DFT results

compound & space group & case & functional & remark & highest optical phonon frequency at Γ [1/cm] & measured \\
\hline
ordered Hf$_{0.5}$Zr$_{0.5}$Se$_{2}$ & - & isolated sheet, uniaxial strain of +3% parallel to the shortest primitive vector, no Poisson relaxation & PET-MAD-S 1.6 (machine-learned potential) & without LO-TO splitting & 234 & - \\
monoclinic SnGe$_{2}$Si$_{3}$N$_{8}$ & C2/m, No. 12 & - & DFT (PBEsol) & without LO-TO splitting & 860 & - \\
monoclinic Ir$_{2}$Ni$_{6}$TiSi$_{3}$ & Pm, No. 6 & - & PET-OMat-S (machine-learned potential) & without LO-TO splitting & 406 & - \\
tetragonal STO & I4/mcm, No. 140 & (001) biaxial strain, ε = -1.5% & rigid-ion Morse (force field) & doubtful: this method may have relaxed the cell to another structure than the given one; without LO-TO splitting & 718 & unstrained SrTiO3 (cubic perovskite, Pm-3m): highest zone-centre phonon = 544 cm⁻¹ (single crystal, 300 K, infrared ellipsometry) \\